1. HfSiO$_{4}$ (hafnium silicate) (space group P6$_{3}$mc, no. 186): r²SCAN ΔH$_{f}$ -3.23 eV atom⁻¹ [measured: HfSiO4 (I41/amd): formation enthalpy -2050 kJ/mol (powder, 298 K, drop solution calorimetry)]
2. GeN$_{4}$Sn$_{2}$ (space group Pm, no. 6): GGA-PBE (remark: doubtful: it includes the strain energy of another functional's geometry) ΔH$_{f}$ 0.25 eV atom⁻¹
3. GaLiMg$_{14}$ (space group Amm2, no. 38): GGA-PBE (remark: doubtful: it includes the strain energy of another functional's geometry) ΔH$_{f}$ -0.03 eV atom⁻¹
4. Ga3AlSb3As (space group Amm2): MACE-MPA-0 (machine-learned potential) ΔH$_{f}$ -0.21 eV atom⁻¹